Calculated properties

Sr3Te2S (No. 139) by r²SCAN+rVV10 → volume 33.9 Å³/atom
AlCo4Ti3 (No. 123) by r2SCAN meta-GGA → volume 12.9 Å³/atom
TlTh2Se6 (Immm) by r²SCAN+rVV10 → volume 28.5 Å³/atom
Zn2La8Ge (No. 12) by r2SCAN meta-GGA → volume 30.9 Å³/atom
Na2RbH3 (No. 71) by r2SCAN meta-GGA → volume 18.3 Å³/atom
Sn3MgY (No. 57) by r2SCAN meta-GGA → volume 25.4 Å³/atom
NiThSiH (No. 156) by r2SCAN meta-GGA → volume 15.1 Å³/atom
Sn3SrS4 (No. 6) by r²SCAN+rVV10 → volume 24.6 Å³/atom
C5H6O2S3Se (No. 14) by r²SCAN+rVV10 → volume 12.0 Å³/atom [experiment: volume 12.50 Å³/atom (diffraction)]
NdPrGeI2 (No. 156) by r²SCAN+rVV10 → volume 35.7 Å³/atom
Hg2RbS2Br (No. 11) by r²SCAN+rVV10 → volume 33.4 Å³/atom
Ga2AgCuPo2Se2 (No. 5) by r²SCAN+rVV10 → volume 26.9 Å³/atom
NpSc2NiO8 (No. 12) by r²SCAN+U → volume 12.1 Å³/atom
Ir5Sc6Ge (No. 71) by r2SCAN meta-GGA → volume 16.9 Å³/atom
PtRu (No. 129) by r2SCAN meta-GGA → volume 14.4 Å³/atom
AuLuSrSe3 (No. 11) by r²SCAN+rVV10 → volume 24.8 Å³/atom
LaGe (Cmcm) by r2SCAN meta-GGA → volume 27.0 Å³/atom
Ca2GaAl3 (R-3m) by r2SCAN meta-GGA → volume 20.9 Å³/atom
Ho2SmPmN4 (No. 10) by r2SCAN meta-GGA → volume 15.3 Å³/atom
Rh5WSc2B2 (No. 127) by r2SCAN meta-GGA → volume 13.6 Å³/atom
Au5BaGe2 (No. 71) by r2SCAN meta-GGA → volume 21.4 Å³/atom
GdNa2KI6 (No. 5) by r²SCAN+rVV10 → volume 42.0 Å³/atom
Sn3Ga2Sr2 (No. 12) by r2SCAN meta-GGA → volume 27.2 Å³/atom
Fe3NbP6O24 (No. 146) by r²SCAN+U → volume 13.6 Å³/atom